r2SCAN+rVV10 run on LiOH·H2O (C2/m, monoclinic) finished: cell volume per atom = 7.3 A^3/atom [experimental value: volume = 7.59 Å³/atom (diffraction)]
r2SCAN+rVV10 run on Cd2MgRb3Cl9 (P-3m1, trigonal) finished: cell volume per atom = 26.6 A^3/atom